DFT results

Crystal, Space group, Method, Remark, Result, measured
B1 magnesium oxide, -, PBE, -, Hill-averaged shear modulus GH 116.9 GPa; VRH-averaged elastic modulus E 279.3 GPa; c11 274.9 GPa; c12 91.46 GPa; c44 137.5 GPa, "shear modulus 131 GPa, Young's modulus 303.4 GPa (ceramic), C11 294 GPa (periclase, single crystal, 298 K, adiabatic), C12 95.36 GPa (single crystal, 298 K), C44 155 GPa (periclase, single crystal, 298 K, adiabatic)"
GaBPSb, "R3m, no. 160", PBEsol+D3(BJ), without LO-TO splitting, maximum zone-center phonon frequency (no LO-TO splitting) 714 cm^-1, -